Calculated properties

Q: What does PET-OMAD-S (machine-learned potential) give for trigonal Sn2C3Si3 (P3m1)?
A: The heat of formation is 1.13 eV/atom.

Q: What does r2SCAN give for cristobalite-like boron phosphate ((001) biaxial strain, ε = +1.5%)?
A: The unit-cell edge length a is 4.420 angstrom, the lattice parameter c is 6.606 angstrom, the calculated density is 2.722 g/cm3, the average nearest-neighbor distance is 1.475 angstrom, the shortest B–X distance (X in the first shell) is 1.465 angstrom and the longest B bond length in the first coordination shell is 1.465 angstrom.
As measured, BPO4 (tetragonal, I-4) has a = 4.338, c = 6.651 Å (hydrothermally grown). As measured, unstrained BPO4 (high-cristobalite type, I-4) has a density of 2.76 g/cm³ (flotation).

Q: What does LDA give for C (Fd-3m) (-1.5% uniaxial strain along [110])?
A: The static relative permittivity is 5.8.
In the lab, unstrained C (diamond, Fd-3m) shows a static permittivity of 5.5 (298 K).

Task: estimate the PBEsol result for rhombohedral In4NPSb2 (R3m).
Answer: unit-cell edge length a 4.195 angstrom, lattice parameter c 42.42 angstrom, calculated density 5.760 g/cm3 and average nearest-neighbor distance 2.506 angstrom

Task: estimate the PBE+D3(BJ) result for monoclinic Mo4SSeTe6 (Pm) (uniaxial [010] strain of -0.5%).
Answer: volume 22.5 Å3/atom

Q: What does PBE give for tetragonal WSi2 (I4/mmm) (-0.75% biaxial strain in the (100) plane)?
A: The lattice parameter c is 7.818 angstrom, the calculated density is 9.800 g/cm3, the average nearest-neighbor distance is 2.599 angstrom, the shortest W–X distance (X in the first shell) is 2.613 angstrom, the longest W bond length in the first coordination shell is 2.623 angstrom and the out-of-plane strain ε⊥ for the (100) orientation is 0.393 %.
When unstrained WSi2 (MoSi2 type, I4/mmm) is measured, a = 3.212, c = 7.835 Å. When unstrained WSi2 (tetragonal, I4/mmm) is measured, the density is 9.87 g/cm³ (theoretical density).

Task: estimate the PBE result for Zn4S3Se (P3m1) (+1% biaxial strain in the (0001) plane).
Answer: volume 21.3 Å3/atom

Task: estimate the AM05 result for orthorhombic Pb2RuTaO6 (Pmm2).
Answer: N(E) within ~0.2 eV of EF 0.338 states/eV per atom, spin polarisation in the vicinity of the Fermi level -29.28 % and largest atomic spin magnetic moment 0.650 μB

Q: What does r2SCAN give for orthorhombic Li2ZnVF7 (Imma)?
A: The calculated k-mesh bandgap (can be wider than the actual bandgap, values under 0.1 eV given as 0) is 0.93 eV.

Task: estimate the SevenNet-0 (machine-learned potential) result for zinc-blende indium phosphide (F-43m) ((001) biaxial strain, ε = -3%) (remark: without LO-TO splitting).
Answer: highest-frequency Γ mode without LO–TO splitting 274 cm^-1
Experimentally, unstrained InP (zinc blende, F-43m) has a highest zone-centre phonon of 302 cm⁻¹ (confocal micro-Raman).

Q: What does PBEsol give for wurtzite lithium fluoride (P63mc)?
A: The calculated density is 2.158 g/cm3, the average nearest-neighbor distance is 1.864 angstrom, the unit-cell edge length a is 3.095 angstrom, the lattice parameter c is 4.810 angstrom and the mean F-site bond distance (CN = 4) is 1.867 angstrom.
As measured, LiF (Fm-3m) has a density of 2.64 g/cm³ (single crystal, 295.4 K).

Q: What does PBE+D3(BJ) give for RbAgBr2 (P-3m1)?
A: The volume is 31.1 Å3/atom.